- B6 Li1 Ta2 (No. 191): DFT-PBE theoretical Eg 0.00 eV
- Cd1 Cs1 Sb1 (No. 63): HSEsol theoretical Eg 0.00 eV
- Rh1 Sb1 Te1 (No. 198): DFT-HSE06 theoretical Eg 0.75 eV
- Al3 Ta2 Zn1 (No. 166): DFT-r2SCAN theoretical Eg 0.00 eV
- CsZnP (P4/nmm): DFT-HSE06 theoretical Eg 0.79 eV
- Ag3 Cs2 Rb1 Sb2 (No. 166): DFT-HSE06 theoretical Eg 1.82 eV
- RbMgPdF5 (Imma): r²SCAN+rVV10 theoretical Eg 0.84 eV
- anti-Ruddlesden-Popper Ba4Sb2O (No. 139): DFT-HSE06 theoretical Eg 1.16 eV
- Br2 Ca1 (No. 164): DFT-PBE theoretical Eg 4.86 eV
- Cu1 Nb1 O3 (No. 161): DFT-HSE06 theoretical Eg 1.80 eV [experimental value: Cu1 Nb1 O3 (C2/m): band gap 2.0 eV (approximate value)]
- Co1 O6 Rh1 Sr2 (No. 2): r²SCAN+U theoretical Eg 0.00 eV
- GdAuBi (P63/mmc): DFT-r2SCAN theoretical Eg 0.00 eV
- orthorhombic CsAgCl2: HSEsol theoretical Eg 3.65 eV [experimental value: band gap 4.17 eV (powder, UV-vis absorption)]
- Ca2 Na1 Pb2 Y1 (No. 115): DFT-HSE06 theoretical Eg 0.80 eV
- Be1 C1 Li2 (No. 129): DFT-r2SCAN theoretical Eg 2.90 eV
- orthorhombic BaCu2Se2: DFT-HSE06 theoretical Eg 1.74 eV [experimental value: band gap 1.63 eV (diffuse reflectance)]